Task: estimate the r2SCAN result for cesium silver antimony chloride double perovskite [Fm-3m, #225] (biaxially strained by +3.6% in the (111) plane).
Answer: volume 31.6 Å³ per atom
When unstrained Cs2AgSbCl6 (Fm-3m) is measured, the volume is 30.32 Å³/atom (213 K, diffraction).

Task: estimate the MACE-MPA-0 (machine-learned potential) result for HfWCN [P3m1, #156].
Answer: formation energy -0.54 eV per atom

Q: What does PBE0@PBE give for Ga₃P₂Sb [I-4m2, #119]?
A: The calculated smallest direct gap is 1.922 eV.
In the lab, Ga3P2Sb (alloy, F-43m) shows a band gap of 1.7 eV (film, spectroscopic ellipsometry).

Task: estimate the r²SCAN+D3(BJ)-ATM result for Hf₂CO [R3m, #160] (remark: doubtful: it includes the strain energy of another functional's geometry).
Answer: formation energy -1.55 eV per atom

Task: estimate the r2SCAN result for AgZnN [F-43m, #216].
Answer: volume 13.4 Å³ per atom

Task: estimate the PBEsol result for sphalerite-type cadmium telluride (biaxially strained by -1.5% in the (110) plane).
Answer: hole mass (harmonic mean over directions) 0.159 m_e, shear modulus (Hill average) 13.79 GPa, Young's modulus (Hill average) 37.52 GPa, energy relative to the unstrained cell 3.231 meV/atom and mean in-plane stress, positive in tension -0.977 GPa
When unstrained CdTe (F-43m) is measured, the hole mass is 0.72 mₑ (of the heavy hole) and the shear modulus is 14.2 GPa. When unstrained CdTe (zincblende, F-43m) is measured, the Young's modulus is 37 GPa.

Q: What does PBEsol give for hawleyite (cadmium sulphide) (under an applied pressure of 6 GPa)?
A: The bulk modulus is 88 GPa.
Experimentally, CdS (P63mc) at ambient pressure has a bulk modulus of 60.7 GPa.

Q: What does PBEsol give for lithium zinc phosphide (LiZnP) [F-43m, #216] (-1.5% uniaxial strain parallel to [111])?
A: The lattice constant a is 5.666 Å, the density is 3.772 g/cm³, the mean distance to the nearest neighbour is 2.433 Å, the shortest distance from Zn to its first shell of neighbours is 2.429 Å, the longest distance from Zn to its first shell of neighbours is 2.462 Å and the mean transverse strain is 0.272 %.
As measured, unstrained LiZnP (filled zincblende, F-43m) has a = 5.76 Å.

Task: estimate the PBEsol result for rock-salt barium selenide.
Answer: volume 35.3 Å³ per atom
As measured, BaSe (Fm-3m) has a volume of 35.94 Å³/atom (diffraction).

Task: estimate the PBEsol result for WP [P-6m2].
Answer: density 12.51 g/cm³, mean distance to the nearest neighbour 2.446 Å, lattice constant a 3.211 Å, lattice constant c 3.193 Å and mean distance from the W site to its 6 nearest neighbours 2.446 Å
As measured, WP (MnP type, Pnma) has a density of 12.06 g/cm³ (direct density measurement).

Q: What does r2SCAN give for rhenium (Re) [Fm-3m, #225] (remark: doubtful)?
A: The elastic constant C44 is 240.6 GPa.

Q: What does LDA give for rock-salt quicklime?
A: The bulk modulus is 129 GPa.
When it is measured, the bulk modulus is 111 GPa (halite, static compression).